First-principles data

WSnO4 in Pnna by PBE0 → computed smallest direct gap 2.926 eV [measured: WSnO4 (β, cubic, P213): band gap = 2.6 eV]
Ba<sub>2</sub>BiBr in No. 166 by PBEsol → elastic constant C13 16.44 GPa, elastic constant C33 22.61 GPa, elastic constant C44 16.90 GPa, Poisson's ratio (Hill average) 0.261, longitudinal speed of sound in a polycrystal 2.603 km/s, transverse speed of sound in a polycrystal 1.481 km/s
Ba<sub>2</sub>UCrO<sub>6</sub> in No. 225 by r2SCAN → shear modulus (Hill average) 80.09 GPa, Young's modulus (Hill average) 204.4 GPa, largest spin moment on one atom 2.389 μB, Poisson's ratio (Hill average) 0.276, longitudinal speed of sound in a polycrystal 5.824 km/s, transverse speed of sound in a polycrystal 3.238 km/s
SrRhIrGe2 in I-4m2, +1% biaxial strain in the (110) plane by N12 → volume 19 Å³ per atom
SrBi<sub>2</sub>O<sub>6</sub> in No. 162, +2% axial strain in the [11-20] direction by mBJ → computed smallest direct gap 2.528 eV
Mn16SnGe in C2/m by PBEsol → bulk modulus 258 GPa
CsCl-type IrGa in No. 221 by SCAN (remark: doubtful: it includes the strain energy of another functional's geometry) → energy of formation -0.4 eV per atom [measured: formation enthalpy = -86.6 kJ/mol, or -0.4488 eV/atom (298 K, direct synthesis calorimetry)]
Nb<sub>4</sub>W<sub>2</sub>CoCu in No. 166 by HSE06 → net moment 0.2 μB per atom
LaCoH5 in Immm, at 4 GPa by PBEsol → volume 8 Å³ per atom
PbSrPBr in No. 160 by DD-r2SCANH → computed smallest direct gap 2.278 eV
BaLiBi in No. 194, [0001], [1-100] shear strain component = +5.4% by MACE-MPA-0 (machine-learned potential) → energy relative to the unstrained cell 6.547 meV/atom, shear stress 1.161 GPa
Fe<sub>2</sub>YO in No. 74 by PBEsol → longest distance from O to its first shell of neighbours 1.935 Å
SrAuSe<sub>2</sub> in No. 12 by r2SCAN → energy of formation -1.2 eV per atom
LiLu2NbO6 in P21/c, -1.6% biaxial strain in the (010) plane by r2SCAN+SOC → energy relative to the unstrained cell 3.151 meV/atom, mean in-plane stress, positive in tension -2.778 GPa
ScRh4In3 in R-3m, +2.25% shear strain between [1-100] and [0001] by r2SCAN (remark: doubtful: the average over energy may be far from the value at the Fermi level itself, and can even change the other way) → density of states within about 0.2 eV of the Fermi level 0.471 states/eV per atom
TcF<sub>6</sub> in No. 162 by rev-vdW-DF2 → volume 14 Å³ per atom